Calculated properties

Crystal & Symmetry & System & experiment & Method & Remark & Highest optical phonon frequency at Γ [cm^-1] \\
\hline
hcp cadmium & P6$_3$/mmc & -2.25% uniaxial strain along [11-20], other dimensions held & - & r2SCAN & without LO-TO splitting & 91 \\
Ga$_3$Al$_2$P$_2$Sb$_3$ & R3m & +2.25% shear strain between [11-20] and [1-100] & - & r2SCAN & without LO-TO splitting & 424 \\
CdHg$_6$Te$_7$ & R3m & - & - & PET-OMAD-S (machine-learned potential) & without LO-TO splitting & 148 \\
AlB$_2$ (aluminum diboride) & P6/mmm & +2.4% uniaxial strain along [11-20], other dimensions held & unstrained AlB2 (hexagonal AlB2-type, P6/mmm): highest zone-centre phonon 980 cm⁻¹ (Raman scattering) & MACE-MPA-0 (machine-learned potential) & without LO-TO splitting & 617 \\
β-molybdenum digermanide & I4/mmm & +1.6% uniaxial strain along [001] & - & r2SCAN & without LO-TO splitting & 254 \\
NaZr$_2$PTe$_2$ & R$\bar{3}$m & on the lattice of NaZr2AsTe2 & - & r2SCAN & without LO-TO splitting & 329 \\
TiNbVW & F$\bar{4}$3m & +1.5% biaxial strain in the (001) plane & - & PBEsol & without LO-TO splitting & 237 \\
RhCoPd$_2$As$_2$ & P$\bar{4}$m2 & - & - & PBEsol & without LO-TO splitting & 302 \\
MgAl2HfO6 & R3 & - & - & MACE-MPA-0 (machine-learned potential) & without LO-TO splitting & 691 \\
TaVSn & Imma & on the lattice of TaVGa & - & HSE06 & without LO-TO splitting & 502 \\
TiRh$_2$ & Cmmm & +1% biaxial strain in the (001) plane & - & r2SCAN & without LO-TO splitting & 268 \\
Ti2IClBr4 & Pm & on the lattice of Zr2IClBr4 & - & rVV10 & without LO-TO splitting & 331 \\
WFe$_2$Ni & P4/mmm & at 5 GPa & - & r2SCAN & without LO-TO splitting & 289 \\
Al$_4$PAs$_2$Sb & I$\bar{4}$2m & +1% uniaxial strain along [100] & - & PBEsol & without LO-TO splitting & 406 \\
TiMo2SiC4 & P3m1 & - & - & HSE06 & without LO-TO splitting & 794 \\
Cu$_2$In & Cmcm & at 8 GPa & - & r2SCAN & without LO-TO splitting & 237 \\
ScZrTaO$_6$ & P4$_2$nm & -1.2% biaxial strain in the (001) plane & - & PBEsol & without LO-TO splitting & 836 \\
Pb$_2$Ge$_3$C & Cm & at 2 GPa & - & MACE-MPA-0 (machine-learned potential) & without LO-TO splitting & 533 \\
Sn$_2$GeSi & C2 & +2.4% uniaxial strain along [100] & - & PBEsol & without LO-TO splitting & 418 \\
AgBiF$_4$ & I4$_1$/amd & +1.6% biaxial strain in the (001) plane & - & PET-MAD-S 1.6 (machine-learned potential) & without LO-TO splitting & 419 \\
Y$_2$PBi & P4/nmm & - & - & HSE06 & without LO-TO splitting & 334 \\
CrMn2Ni & P4/mmm & +1.5% uniaxial strain along [100], other dimensions held & - & r2SCAN & doubtful; without LO-TO splitting & 252 \\
Ba$_5$In & P4/mmm & -2.4% biaxial strain in the (100) plane & - & r2SCAN & without LO-TO splitting & 88 \\
tetragonal YMn₂Ga₂C & No. 123 & - & - & r2SCAN & without LO-TO splitting & 525 \\
CaZn$_3$SeTe$_3$ & R3m & +1.6% biaxial strain in the (0001) plane, other dimensions held & - & r2SCAN & without LO-TO splitting & 223 \\
ZrOSe & P4/nmm & - & - & PBEsol & without LO-TO splitting & 526 \\
TiGaB & P$\bar{6}$m2 & - & - & PBEsol & without LO-TO splitting & 642 \\
Ag$_2$Ga$_2$S$_3$Te & C2 & +0.75% biaxial strain in the (010) plane & - & PBEsol & without LO-TO splitting & 334 \\
BaCaSnO$_4$ & Cmcm & - & - & SevenNet-0 (machine-learned potential) & without LO-TO splitting & 728 \\
Nb$_2$IrCo$_3$ & R$\bar{3}$m & - & - & r2SCAN & without LO-TO splitting & 344 \\
rutile VO2 & P42/mnm & - & VO2 (low-temperature phase, P21/c): highest zone-centre phonon 710 cm⁻¹ (infrared-active, E perpendicular to a_m, infrared spectroscopy) & PBEsol & without LO-TO splitting & 696 \\
LiAuSi$_2$ & P$\bar{6}$m2 & - & - & SOGGA & without LO-TO splitting & 668 \\